Compound	Space group	System	Method	Remark	Result	expt.
TlCrF6	R-3	-0.75% biaxial strain in the (0001) plane	HSE06 hybrid DFT	-	calculated band gap 3.26 eV	-
RbInTe	Cmcm	-	HSE06 hybrid DFT	doubtful	calculated smallest direct gap 0.234 eV	-
Ge2Sn2SeTe3	C2/m	-	r2SCAN meta-GGA	-	energy of formation -0.15 eV/atom	-
Sc3Y2Ga2N7	R3m	biaxial ε_∥ = +1.2%, (0001) plane	r2SCAN meta-GGA	-	hole mass (harmonic mean over directions) 0.565 m_e; energy relative to the unstrained cell 4.502 meV/atom; mean in-plane stress, positive in tension 5.240 GPa	-
CaCoSn2	P4/nmm	pressurized to 6 GPa	WC	-	density of states within about 0.2 eV of the Fermi level 0.734 states/eV per atom	-
CePtPO	P4/nmm	pressurized to 4 GPa	DFT (PBEsol)	doubtful: the average over energy may be far from the value at the Fermi level itself, and can even change the other way	density of states within about 0.2 eV of the Fermi level 1.094 states/eV per atom	-
LaCuGe	P-6m2	-	HSE06 hybrid DFT	-	volume 22.2 Å³/atom	-
Ba3Sr3Ir3Al2Ga	Cm	uniaxial strain ε = -1.6% along [010]	HSE06 hybrid DFT	-	density of states within about 0.4 eV of the Fermi level 0.648 states/eV per atom; energy relative to the unstrained cell 1.211 meV/atom; uniaxial stress, positive in tension -0.704 GPa	-
ZnTe	P6_422	biaxial ε_∥ = -1%, (10-10) plane	SG4	-	hole mass (harmonic mean over directions) 0.114 m_e; energy relative to the unstrained cell 1.775 meV/atom; mean in-plane stress, positive in tension -1.060 GPa	unstrained ZnTe (zincblende, F-43m): hole mass = 0.65 m_e (300 K)
Ca2TiSnO6	Fm-3m	-	r2SCAN meta-GGA	-	energy of formation -2.85 eV/atom	-
Ga4AlInN6	Cmmm	uniaxial [001] strain of +1.6%, laterally clamped	HISS	-	calculated smallest direct gap 3.432 eV; energy relative to the unstrained cell 2.824 meV/atom; uniaxial stress, positive in tension 5.697 GPa	-
MnNbGaC	P-6m2	-	r2SCAN meta-GGA	-	volume 13.3 Å³/atom	-
Cs3Cl2Br	P-6m2	uniaxial strain ε = +1.6% along [0001]	DFT (PBEsol)	doubtful	hole mass (harmonic mean over directions) 3.755 m_e	-
Sr4RhAg3	R-3m	-	PET-MAD-S 1.6 (machine-learned potential)	-	bulk modulus 40 GPa	-
perfluoronaphthalene (C10F8)	-	uniaxial strain ε = +0.8% along [010]	HSE06+D3(BJ)	-	calculated smallest direct gap 4.071 eV; energy relative to the unstrained cell 0.027 meV/atom; uniaxial stress, positive in tension 0.021 GPa	-
1T-PdSe2	P-3m1	-1% uniaxial strain along [1-100]	r2SCAN meta-GGA	-	volume 20.5 Å³/atom	unstrained PdSe2 (Pbca): volume = 21.20 Å³/atom (diffraction)
Zr5Se4	I4/m	-	r2SCAN meta-GGA	-	volume 22.2 Å³/atom	-
MgZn3SeTe3	P3m1	fixed MgCd3SeTe3 cell	DFT (PBEsol)	-	mean electron mass 0.06 m_e	-
YLuAl2O6	P-3m1	uniaxial [1-100] strain of +2%, laterally clamped	revTPSS	-	mean electron mass 0.36 m_e	-
Ni8Si	I4/mmm	-	DFT (PBEsol)	-	transverse speed of sound in a polycrystal 3.305 km/s; elastic Debye temperature 505.6 K	-
VMoN2	P-6m2	-	r²SCAN+D3(BJ)	-	volume 9.2 Å³/atom	-
TeS	P1	at 2 GPa	DFT (PBEsol)	-	change in volume -6.558 %	-
Sn2Zr2S7Se	P3m1	-	r²SCAN+rVV10	-	volume 23.2 Å³/atom	-
NbV4Co5	P4/mmm	-	PET-OMat-S (machine-learned potential)	-	elastic constant C44 97.69 GPa; Poisson's ratio (Hill average) 0.358; longitudinal speed of sound in a polycrystal 6.016 km/s; transverse speed of sound in a polycrystal 2.829 km/s; elastic Debye temperature 411.5 K	-
Cs5KBi2	P-6m2	-	r2SCAN meta-GGA	-	lattice constant a 6.578 Å; lattice constant c 12.06 Å; density 4.122 g/cm³; mean distance to the nearest neighbour 3.898 Å	-
ScNiO3	R3c	-	HSE12s	-	calculated band gap 0.00 eV	-
C2H12F6N6Ti	C2/m	+2.4% biaxial strain in the (001) plane	r²SCAN0	-	calculated smallest direct gap 5.742 eV	-
Al6AsP5	Cm	-	GFN1-xTB (tight binding)	-	volume 21.4 Å³/atom	-
Ba2Pd3P3	Immm	-	MACE-MPA-0 (machine-learned potential)	-	volume 21.0 Å³/atom	-
C28H14I2N4	P-1	-	rVV10	-	lowest optical phonon at the zone centre (negative if imaginary) 42.10 cm⁻¹	-
RuIn3	P42/mnm	+2% biaxial strain in the (110) plane	r2SCAN meta-GGA	-	energy relative to the unstrained cell 9.371 meV/atom; mean in-plane stress, positive in tension 3.299 GPa	-
Ni2In-type SrF2	-	pressurized to 12 GPa	DFT (PBEsol)	-	median energy of the optical transitions 13.91 eV	-